Simulation summary

At the PET-OMat-S (machine-learned potential) level, monoclinic NiCoNb$_{2}$Hf$_{2}$Ge$_{4}$ [Cm] shows a formation energy of -0.55 eV/atom.
At the GGA-PBEsol level, trigonal GaInNi$_{4}$Zr$_{2}$ [P-3m1] shows an atomic volume of 14.9 Å³ per atom.
According to HSE, a neutral W-on-Te antisite in a sheet of WSTe (48-atom cell) has a vertical distance between the top and bottom atoms of 3.606 Å, a mean outward NN displacement Δr around the defect of -0.018 Å and a displacement d$_{max}$ of the most displaced host atom of 0.216 Å.
At the r²SCAN level, a trigonal CeLi$_{2}$N$_{2}$(10-11) slab [P-3m1] (10.7 Å thick film) shows a surface energy γ of 0.77 J/m^2.
According to r²SCAN, trigonal YBa$_{2}$S$_{3}$ [P-3m1] has a DOS near E$_{F}$ (about ±0.2 eV) of 0.300 states/eV per atom.
According to r2SCAN+SOC, a neutral niobium vacancy (site 5 of 5) in monoclinic Nb$_{11}$Hf [C2/m] (supercell size: 36 atoms, chemical potential limit: Nb-rich) (remark: doubtful: it includes the strain energy of another functional's geometry) has an E$_{form}$ of 2.80 eV.
According to GGA-PBEsol, the (11-20) surface of Li4BaBi2 [R-3m] (12.1 Å film) has an electron affinity χ of 3.20 eV.
According to GGA-PBEsol, orthorhombic Sn$_{2}$AuNi [Pmmn] has an atomic volume of 19.6 Å³ per atom.
At the HSE level, Ti substituting for Cr in RbCdCrCl6 [P312] (1 in 6) shows a substitution energy E$_{sub}$ of -1.86 eV.
According to HSE, a hexagonal SnCu$_{3}$(11-20) slab [P6$_{3}$/mmc] (8.2 Å thick film) has a theoretical bandgap energy of 0.00 eV. In experiments on bulk SnCu3 (Cmcm), the band gap is 0 eV (metallic, no gap).
At the r²SCAN level, a phosphorus atom occupying an oxygen lattice site (site 3 of 3) in monoclinic MoSr$_{3}$O$_{6}$ [P2$_{1}$/c] (1 out of 24) shows a net spin magnetization integrated over the cell of 1 Bohr magnetons and a largest local spin magnetic moment μ$_{spin}$ of 0.531 Bohr magnetons.
At the r2SCANh level, neutral antisite cobalt on the iridium sublattice in rhombohedral AlCoIrTa [R3m] (32-atom supercell) shows a theoretical largest energy gap near the Fermi level of 0.826 eV, a theoretical electronic gap between occupied and empty levels of 0.826 eV, a net spin magnetization integrated over the cell of 0.000 Bohr magnetons and a largest local spin magnetic moment μ$_{spin}$ of 1.852 Bohr magnetons.